First-principles data

According to TASK, Ca2SSe [P4/mmm] (-0.75% biaxial strain in the (001) plane) has a computed smallest direct gap of 3.576 eV.

At the hybrid DFT (HSE06) level, GaAl5PAs5 [P3m1] (-1.2% biaxial strain in the (0001) plane) shows a computed smallest direct gap of 2.320 eV.

At the hybrid DFT (HSE06) level, InB3N4 [P-43m] (-1% biaxial strain in the (111) plane) shows a computed smallest direct gap of 4.582 eV.

At the HISS level, Hf2TiS4Se2 [P3m1] shows a computed smallest direct gap of 1.382 eV.

At the TASK level, Pb4ZnS3Se2 [I4mm] (on the lattice of Pb4CdS3Se2) shows a computed smallest direct gap of 1.901 eV.

According to TPSS, CsLiTe [P4/nmm] has a computed smallest direct gap of 2.634 eV.

According to LC-ωPBE, LiCuAl2Se4 [I-4] has a computed smallest direct gap of 7.837 eV.

According to rev-vdW-DF2, HfSnS2Se2 [P-3m1] (-1% biaxial strain in the (0001) plane) (remark: doubtful: the gap is so narrow that the bands may be crossed or inverted) has a computed smallest direct gap of 0.947 eV.

According to HLE17, ZrTiO4 (zirconium titanate) [Pmc21] has a computed smallest direct gap of 2.977 eV. As measured, ZrTiO4 (alloy, Pbcn) has a band gap of 3.65 eV (diffuse reflectance at room temperature).

At the hybrid DFT (HSE06) level, NaLiIn2Se4 [I-4] shows a computed smallest direct gap of 2.493 eV.

At the r²SCAN+rVV10 level, TePI [P3m1] shows a computed smallest direct gap of 0.986 eV.

According to GW (G₀W₀@PBEsol), Sc3TaO7 [C2221] has a computed smallest direct gap of 5.278 eV.

According to r²SCAN50, Rb2ThAu2Te4 [C2/m] has a computed smallest direct gap of 3.362 eV.

At the DD-r²SCANH level, Mg2ZnO3 [Cc] (-1.2% biaxial strain in the (001) plane) shows a computed smallest direct gap of 5.918 eV.

At the DD-RSH-CAM level, Al3PAsSb [C2221] (at 1.5 GPa) shows a computed smallest direct gap of 1.799 eV.

According to hybrid DFT (HSE06), GaAl4As5 [I-4m2] has a computed smallest direct gap of 2.152 eV.

At the AM05 level, Cs3Ag2Cl2Br3 [I4/mmm] (+2% uniaxial strain along [110], other dimensions held) shows a computed smallest direct gap of 2.409 eV.

According to DD-r²SCANH, N2S3O [Cc] has a computed smallest direct gap of 4.314 eV.

According to DFT (r2SCAN), Ca8N2P2TeSe [Amm2] has a computed smallest direct gap of 1.381 eV.

At the hybrid DFT (HSE06) level, Ta2O5 (tantalum pentoxide) [Cmmm] (+2.4% biaxial strain in the (010) plane) shows a computed smallest direct gap of 3.858 eV. Experiment gives unstrained Ta2O5 (Amm2) a band gap of 4.0 eV (powder, diffuse reflectance).

At the MS1 level, Ca4TeSF4 [C2/m] (on the lattice of Ca4SeSF4) shows a computed smallest direct gap of 2.759 eV.

According to revPBE0, Cd3Mg3S5Te [P3m1] has a computed smallest direct gap of 1.780 eV.

At the hybrid DFT (HSE06) level, AlBNP [P3m1] shows a computed smallest direct gap of 2.281 eV.

According to DD-RSH-CAM, SiO2 (silica) [Ibam] (-3.6% uniaxial strain along [100]) has a computed smallest direct gap of 11.01 eV. In experiments on unstrained SiO2 (P42/mnm), the optical gap is 8.75 eV (single crystal, 290 K, optical absorption threshold).

At the hybrid DFT (HSE06) level, InAl3O6 [R-3] shows a computed smallest direct gap of 5.760 eV.

According to hybrid DFT (HSE06), CaB2HfO6 [R-3c] (-3.6% biaxial strain in the (0001) plane) has a computed smallest direct gap of 6.894 eV.

At the DFT (LDA) level, GeO2 [Pa-3] shows a computed smallest direct gap of 1.481 eV. In experiments on GeO2 (rutile, P42/mnm), the band gap is 4.68 eV (10 K, optical absorption).

At the HISS+SOC level, CaLaAgSe3 [P21/m] (on the lattice of CaLaAgTe3) shows a computed smallest direct gap of 2.405 eV.

According to DFT (r2SCAN), tI16-B2CO (at 5 GPa) has a computed smallest direct gap of 4.228 eV.

According to HSEsol, CdZn2S2Se [P3m1] has a computed smallest direct gap of 2.150 eV.

According to B3PW91, TaRuAs [F-43m] (+3% biaxial strain in the (111) plane) has a computed smallest direct gap of 1.560 eV.

At the HSE06+D3(BJ) level, Hf2S3Se [C2/m] shows a computed smallest direct gap of 1.435 eV and a hole mass (harmonic mean over directions) of 0.328 m_e.